Calculated properties

formula  symmetry  case  method  remark  result  experiment
orthorhombic AgYGaSn  No. 47  -  vdW-DF3-opt2  -  D(E) averaged from about 0.2 eV below to about 0.2 eV above E_F 0.387 states/eV per atom; average Fermi velocity 7.468 10⁵ m/s  -
monoclinic Pb6S2Se3Te  No. 12  -  PET-OMat-S (machine-learned potential)  -  atomic volume 30.0 Å^3/atom  -
cubic PtZnSi  No. 216  -  SG4  -  atomic volume 16.1 Å^3/atom  -
trigonal TiCo2ZnGe2  No. 164  in the unit cell of ScCo2ZnGe2  PBEsol  -  electrical resistivity at 300 K 47.1 uOhm cm  -
D019 titanium trialuminide  -  -  r2SCAN  -  K_0 114 GPa  TiAl3 (I4/mmm): bulk modulus = 97 GPa (ultrasonic pulse echo)
hexagonal RbLuTe2  No. 194  -  HSE06  -  theoretical smallest valence-to-conduction band gap at the same k-point 2.976 eV  -
hexagonal RbAlPH  No. 186  -  rev-vdW-DF2  without LO-TO splitting  highest-frequency Γ mode without LO–TO splitting 1656 cm⁻¹  -
monoclinic Ag5Sn  No. 10  -  SCAN+rVV10  -  D(E) averaged from about 0.4 eV below to about 0.4 eV above E_F 0.284 states/eV per atom  -
orthorhombic YScGe2  No. 38  -  HSE06  -  formation energy from the elements -0.92 eV/atom  -
trigonal Rh3PdGa2  No. 164  -  PET-OMat-S (machine-learned potential)  -  Voigt–Reuss–Hill shear modulus 54.43 GPa; isotropic Young's modulus in the Voigt–Reuss–Hill (VRH) scheme 148.7 GPa; C11 274.8 GPa; C12 173.6 GPa; C13 114.0 GPa; C33 310.1 GPa  -
Ba2ZnO2BrCl  Cm  -  PBEsol  -  formation energy from the elements -2.29 eV/atom  -
cubic zirconium(IV) nitride  -  (001) biaxial strain, ε = +2%  Hartree-Fock  -  min. optical phonon freq. at Γ (imag. as negative) 62.81 cm⁻¹  -
rhombohedral Na2TaBiO6  No. 146  at p = 4 GPa  r2SCAN  -  atomic volume 12.1 Å^3/atom  -
Sc3RhZn2  P4/mmm  -  r²SCAN+D3(BJ)  -  D(E) averaged from about 0.4 eV below to about 0.4 eV above E_F 0.612 states/eV per atom  -
monoclinic PbZn2CdSe2Te2  No. 8  -  HSE06  -  theoretical band gap E_g 1.58 eV  -
InTe  Fm-3m  +4.5% shear strain between [001] and [110]  r2SCAN  -  D(E) averaged from about 0.2 eV below to about 0.2 eV above E_F 0.476 states/eV per atom; average Fermi velocity 9.446 10⁵ m/s; strain energy E_s 3.064 meV/atom; τ_shear 0.720 GPa  -